Simulation summary

| Formula | Symmetry | Functional | Remark | Result | expt. |
|---|---|---|---|---|---|
| AgFeO₂ | I4̄2d | r2SCAN+U | - | ΔE_f -1.08 eV/atom | - |
| 2H-CuFeO₂ | P6₃/mmc | r2SCAN+U | - | maximum local magnetic moment 4.00 μ_B; saturation magnetic polarisation J_s 0.00 T | CuFeO2 (delafossite, rhombohedral, R-3m): saturation moment per atom 1.25 μB (powder, in a saturating field, 8 K, pulsed-field magnetization); CuFeO2 (R-3m): ordered moment 4.4 μB (for Fe, by neutron diffraction) |
| MnFe4Co5 | C2/m | r2SCAN | - | average volume per atom 11.5 Å³/atom | - |
| Be₂CoS₃ | I4̄m2 | r2SCAN | - | calculated band-gap energy 1.03 eV | - |
| Pt₂MnAl | I4/mmm | r2SCAN | - | maximum local magnetic moment 3.97 μ_B; saturation magnetic polarisation J_s 0.88 T; unsigned degree of spin polarisation at E_F 15 %; ferromagnetic stabilization energy relative to the lowest competing magnetic order 53 meV per magnetic atom | - |
| HfCoNi | I4mm | r2SCAN | - | calculated density 11.60 g/cc; signed distance to the hull of all other phases (positive above) 179 meV/atom; E_coh 5.48 eV/atom; electronic DOS g(E_F) 0.65 per eV per atom | - |
| K₃Mn₂Cl₇ | I4/mmm | r2SCAN+U | - | calculated density 2.46 g/cc; signed distance to the hull of all other phases (positive above) 14 meV/atom | density 2.45 g/cm³ (K3Mn2Cl7 type, tetragonal, pycnometry) |
| BaSrB2O5 | P4/nbm | r2SCAN | - | average volume per atom 12.7 Å³/atom | - |
| K6CrMoO7F4 | P3m1 | r2SCAN | - | calculated band-gap energy 3.45 eV | - |
| LaCrTeO6 | P312 | r2SCAN | - | calculated band-gap energy 2.55 eV | - |
| diaspore (AlO(OH)) | Pnma | HSE06 | - | calculated E_g^dir 7.64 eV | - |
| LiF | P63/mmc | r2SCAN | - | average volume per atom 9.3 Å³/atom | LiF (Fm-3m): volume 8.17 Å³/atom (diffraction) |
| ThMnSiO | P4/nmm | r2SCAN | - | magnetic moment per atom 0.00 μB per atom | - |
| CuNi₃O₄ | P4/nmm | PBE+U | - | average volume per atom 9.6 Å³/atom | - |
| Heusler Co₂MnSb | - | r2SCAN | - | ΔE_f -0.17 eV/atom | - |
| B2 MnRh | - | r2SCAN | the magnetic order is undecided | maximum local magnetic moment 3.89 μ_B; saturation magnetic polarisation J_s 0.00 T; unsigned degree of spin polarisation at E_F 0.0 %; ferromagnetic stabilization energy relative to the lowest competing magnetic order -1 meV per magnetic atom | MnRh (tetragonal CuAu (L1_0) type, P4/mmm): ordered moment 2.3 μB (for Mn, 77 K, neutron diffraction) |